Simulation summary

formula; space group; case; theory; remark; V/N [A^3/atom]; experimental value
anatase TiO2; I4_1/amd; at p = 3 GPa; GGA-PBEsol; -; 11.2; TiO2 (I41/amd) at ambient pressure: volume = 11.35 Å³/atom (298 K, diffraction)
ordered Zr0.5Ti0.5N; P-6m2; -; r2SCAN meta-GGA; -; 10.8; -
rhombohedral Al4C3; R-3m; -; GGA-PBEsol; -; 11.5; volume = 11.42 Å³/atom (diffraction)
ScYSb2; P4/mmm; -; GGA-PBEsol; -; 26.7; -
tetragonal Pt2Si; -; -; PET-OMat-S (machine-learned potential); -; 15.7; volume = 15.49 Å³/atom (diffraction)
half-Heusler SnNiTi; F-43m; -; r2SCAN meta-GGA; -; 17.2; volume = 17.44 Å³/atom (diffraction)
SrSn2P2; P-3m1; -; PET-OMat-S (machine-learned potential); -; 27.7; -
rock-salt SrS; Fm-3m; +0.5% uniaxial strain along [001]; LAK; -; 28.1; unstrained SrS (Fm-3m): volume = 27.14 Å³/atom (diffraction)
AlYN2; P3m1; -; DFT-LDA; -; 13.8; -
AlN; -; at p = 20 GPa; DFT-LDA; -; 9.5; AlN (P63mc) at ambient pressure: volume = 10.43 Å³/atom (diffraction)
ordered Ge0.25Si0.75; P-4m2; (110)-plane biaxial strain: +1.2%; GGA-PBE; -; 21.6; -
Ta2NbCN2; P3m1; -; GGA-PBE; -; 11.2; -
cubic diamond (C); -; at p = 10 GPa; non-SCC DFTB (tight binding); -; 5.6; C (Fd-3m) at ambient pressure: volume = 5.67 Å³/atom (diffraction)
fluorite-type NbH2; Fm-3m; -2.4% uniaxial strain along [001]; GGA-PBEsol; -; 7.6; unstrained NbH2 (Fm-3m): volume = 7.92 Å³/atom (diffraction)
BaMg2Sb2; P-3m1; -; PET-OMAD-S+D3(BJ) (machine-learned potential); -; 30.1; volume = 31.92 Å³/atom (diffraction)
TaSiGe2; R-3m; -; PET-MAD-S 1.6 (machine-learned potential); doubtful: it relaxed to a cell whose proportions differ from the given one's by over 8%; 16.6; -
AlBPSb; P3m1; -; r2SCAN meta-GGA; -; 19.5; -
hexagonal diamond Si; P63/mmc; -; PW91; -; 20.8; Si (Fd-3m): volume = 20.02 Å³/atom (diffraction)
β-cristobalite-type GeO2; I-42d; -; RPBE; -; 16.9; GeO2 (P42/mnm): volume = 9.26 Å³/atom (diffraction)
B2 YMg; -; under uniaxial strain of +2.4% in the [110] direction; AM05; -; 27.1; unstrained YMg (Pm-3m): volume = 27.65 Å³/atom (diffraction)
inverse perovskite InLa3N; -; -; PET-MAD-S 1.6 (machine-learned potential); -; 26.6; volume = 26.96 Å³/atom (diffraction)
PtZrSi; F-43m; -; GGA-PBEsol; doubtful; 18.6; PtZrSi (Pnma): volume = 16.17 Å³/atom (295 K, diffraction)
rock-salt CaSe; Fm-3m; +2.25% uniaxial strain along [001]; MACE-MPA-0+D3(BJ) (machine-learned potential); -; 26.0; -
Si2GeSn; P-4m2; +1% biaxial strain in the (001) plane; GFN1-xTB (tight binding); -; 25.1; -